* M'-YTaO4 (P2/c): DFT-r2SCAN crystallographic density Dx 7.52 g/cm3, E_hull (compound itself excluded from the hull) -65 meV atom⁻¹; vs experiment: YTaO4 (M' monoclinic, P2/c): density 7.55 g/cm³ (lightly doped phosphor)
* CuZn3Te4 (P-43m), (110) surface: DFT-PBE surface energy per unit area 0.28 J m-2
* SrB₂C₂ (001) (P4/mbm), another cut: DFT-r2SCAN surface energy per unit area 1.69 J m-2
* Ba₂PbHfO₆ (Fm3̄m): DFT-r2SCAN crystallographic density Dx 8.30 g/cm3, E_hull (compound itself excluded from the hull) 0 meV atom⁻¹, cohesive energy 5.81 eV atom⁻¹
* CsAs₄O₆F (P6/mmm): optB86b-vdW crystallographic density Dx 4.01 g/cm3, E_hull (compound itself excluded from the hull) 51 meV atom⁻¹
* Ba₂ZnGe₂S₇ (P4̄2₁m): DFT-r2SCAN volume per atom 27.3 Å3/atom
* Ba₂PbUO₆ (P2₁/c): DFT-r2SCAN crystallographic density Dx 7.67 g/cm3, E_hull (compound itself excluded from the hull) 30 meV atom⁻¹, cohesive energy 5.86 eV atom⁻¹
* MoTe₂ with 10^20.52 niobium dopant atoms per cubic centimetre, synthesized at 650 °C with the anion share set to 0.3: our DFT code (r2SCAN) log10 of the free hole concentration p in cm⁻³ 20.52, acceptor ionization energy 0.0649 eV, solid solubility as log10(atoms/cm³) 20.89, supersaturation expressed as a chemical potential difference -0.151 eV
* monoclinic ScOF (P21/c): HSE06+D3 theoretical minimum direct band gap 6.62 eV, crystallographic density Dx 3.95 g/cm3, E_hull (compound itself excluded from the hull) -24 meV atom⁻¹
* Cu2O, doped with 10^19.6 cm⁻³ N, grown at 600 °C with anion share 0.65: VASP (PBEsol with hybrid band edges) log10 of the free hole concentration p in cm⁻³ 10.99, acceptor ionization energy 0.512 eV, base-10 logarithm of the compensating charge per cubic centimeter 19.16
* SnO with 10^17 thallium dopant atoms per cubic centimetre, synthesized at 300 °C with the anion share set to 1: VASP (PBEsol with hybrid band edges) (remark: in holes, at the solubility limit) log10 doping limit (cm⁻³) 18.26
* GaN: GaN with 1 Al and 2 H added, and 1 Ga removed, in charge state +2, structure 2b1288: our DFT code (PBEsol) E_rel (start = 0) -0.25 eV
* KNaGdTaO₅ (P4/nmm): DFT-r2SCAN ΔHf -2.97 eV atom⁻¹
* SrLaAl4 (Imm2): DFT-r2SCAN crystallographic density Dx 3.77 g/cm3, E_hull (compound itself excluded from the hull) 48 meV atom⁻¹, cohesive energy 3.72 eV atom⁻¹, total DOS at the Fermi energy 0.36 per eV per atom
* InP with 10^16.7 zinc dopant atoms per cubic centimetre, synthesized at 1000 °C with the anion share set to 0.4: VASP (PBEsol with hybrid band edges) log10 of the free hole concentration p in cm⁻³ 16.68, base-10 logarithm of the compensating charge per cubic centimeter 15, solid solubility as log10(atoms/cm³) 19.62, supersaturation expressed as a chemical potential difference -1.06 eV
* Mg₂Cd₂Se₃Te/In₂PAs (ε = −0.6%, cation-first stacking, As–Zn pairs): VASP (PBE) (remark: positive if it keeps its carrier in the second material) valence band offset (VBO) 0.860 eV, ΔEc 0.197 eV
* Zn₂GeS₄ (I4̄2m): DFT-r2SCAN total magnetic moment per atom 0.00 μB/atom
* NaLiPtSb (F-43m): r2SCAN+rVV10 ΔHf -0.51 eV atom⁻¹
* Ac₂PtGe (111) (Amm2): DFT-r2SCAN surface energy per unit area 0.79 J m-2
* PdTlPbBi (Cmc21), no spin: r2SCAN+rVV10 theoretical electronic band gap 0.00 eV
* MgZn₂(CO₃)₃ (C2/c): r2SCAN+rVV10 theoretical electronic band gap 4.73 eV
* Pt₄Pb₂Si (I4/mmm): DFT-r2SCAN volume per atom 21.0 Å3/atom
* GaSb with 10^18.5 zinc dopant atoms per cubic centimetre, synthesized at 520 °C with the anion share set to 0.5: our DFT code (r2SCAN) log10 of the free hole concentration p in cm⁻³ 18.56, supersaturation expressed as a chemical potential difference -0.813 eV
* α-MgCl2 (R-3m): r2SCAN+rVV10 volume per atom 24.2 Å3/atom; vs experiment: volume 21.88 Å³/atom (diffraction)